First-principles data

formula, space group, functional, volume [A^3/atom], lab value
MnP-type ZrTe, Pnma, DFT (PBEsol), 23.8, "volume = 24.20 Å³/atom (293 K, diffraction)"